Simulation summary

- Heusler Co2TiSn (space group Fm-3m): r2SCAN largest atomic moment 1.26 μB, magnetisation 0.42 T, size of the spin polarisation at Fermi level 100 %, lead of parallel spins over the best other order 122 meV per magnetic atom [experimental value: ordered moment = 1.03 μB (for Co, Moment per Co), saturation moment per atom = 0.49 μB (full Heusler)]
- Pd5PbSe2 (space group I4/mmm), (001)-oriented surface: r2SCAN work function 4.94 eV
- Fe3NiSi (space group P213), (111)-oriented surface: RPBE adsorption energy of C by RPBE 1.80 eV, adsorption energy of O by RPBE -1.23 eV, adsorption energy of C less that of O by RPBE 3.03 eV
- YZnAsO (space group P4/nmm): DD-RSH-CAM with spin-orbit coupling computed excess of the least direct gap over the band gap by DD-RSH-CAM 0.00 eV
- Hf2Ge (space group P-62m): the RPA on two polymorphs (on r2SCAN's orbitals) energy above the other structure by the RPA 49 meV per atom
- Ca5Sn2As6 (space group Pbam), (100)-oriented surface: r2SCAN surface energy 0.51 J/m2
- SrLuCuS3 (space group Cmcm): r2SCAN shear modulus 24 GPa, Young's modulus 65 GPa
- CaNi3 (space group R-3m): r2SCAN mean surface energy of the equilibrium shape 1.44 J/m², share of the equilibrium shape on its main form of face 25 %, flatness of the equilibrium shape 1.11, elongation of the equilibrium shape 1, sphericity of the equilibrium shape 0.95, formation energy of a 5 nm particle 0.046 eV per atom
- Pb7ZnZr8O24 (space group P1): B3LYP density 7.27 g/cm³, energy above competing phases 77 meV/atom
- Dy3Rh2Ga9 (space group Immm), (001)-oriented surface: RPBE adsorption energy of H by RPBE -0.16 eV, adsorption energy of OH by RPBE -1.11 eV, adsorption energy of H less that of OH by RPBE 0.95 eV
- indium(II) oxide (space group I4/mmm): r2SCAN formation energy -1.55 eV/atom
- Hg2CdTe2Se (space group Cmc21): QSGW computed band gap 0.56 eV
- ScWO4 (space group P-1): r2SCAN bulk modulus 193 GPa
- CdAlSbTe (space group R3m): r2SCAN+rVV10 volume 31.7 Å³/atom
- CaTi2N3 (space group P-3m1), (10-12)-oriented surface: r2SCAN adsorption energy of whole CH4 in r2SCAN -0.15 eV
- CsCuO (space group Cmcm): r2SCAN bulk modulus 23 GPa
- LiCu3S3 (space group R3m), neutral Cu monovacancy: r2SCAN change of the net moment by a vacancy 0.00 μB
- CaAlSiH (space group P3m1), (01-12)-oriented surface: r2SCAN (remark: may be polar) surface energy 0.94 J/m2
- Hg2NpO4 (space group P21/c): r2SCAN+rVV10 density 9.82 g/cm³, energy above competing phases -18 meV/atom, cohesive energy 4.40 eV/atom
- Cu2MgSiSe4 (space group I-4): r2SCAN electronic permittivity by r2SCAN 7.36
- YSeBr (space group Pmmn): an estimate of Ce³⁺'s light (PBEsol ΔSCF and a learned potential's force constants) estimated Stokes shift of Ce³⁺ 0.36 eV, estimated width of each of Ce³⁺'s two emission bands at 300 K 230 meV
- RuGa15Bi8P8 (space group C2), (22-1)-oriented surface: r2SCAN+rVV10 surface energy 0.73 J/m2
- Be8Si8Sb15As (space group C2): HSEsol formation energy 0.00 eV/atom
- strontium oxyorthosilicate (space group I4/mcm), (101)-oriented surface: r2SCAN surface energy 1.04 J/m2
- Li2CoTi4O4(AsO4)4 (space group P1), neutral O vacancy, O-rich: r2SCAN+U formation energy 2.31 eV
- ordered GeSe0.875S0.125 (space group P-1): HSE06 computed band gap 1.43 eV
- pyrochlore Ca2Ir2O7: r2SCAN (remark: the magnetic order is undecided) largest atomic moment 0.19 μB, magnetisation 0.08 T, size of the spin polarisation at Fermi level 52 %, lead of parallel spins over the best other order 3 meV per magnetic atom
- Ta4Ni9Cu3 (space group Pmm2): r2SCAN density 12.24 g/cm³, energy above competing phases 24 meV/atom, cohesive energy 5.58 eV/atom, states at Fermi level 0.45 per eV per atom
- Gd3YO6 (space group Ia-3), ion: Cu, by: interstitial, directions: 1: a search for hops corrected in HSE06 (with a learned potential, which alone relaxed some or all structures) (remark: here with no correction for the supercell's size) migration barrier for interstitial Cu along the easiest path, by HSE06 0.986 eV
- Lu2Ag2Sn (space group P4/mbm): r2SCAN volume 22.4 Å³/atom
- rutile stannic oxide (space group P42/mnm), Ag interstitial defect: the study of a defect in DD-RSH-CAM (with r2SCAN's lattice and size correction) defect's deepest level by DD-RSH-CAM, from the nearer band edge 1.99 eV
- NaC6H3O5N2·H2O (space group C2): HSE06 computed band gap 2.55 eV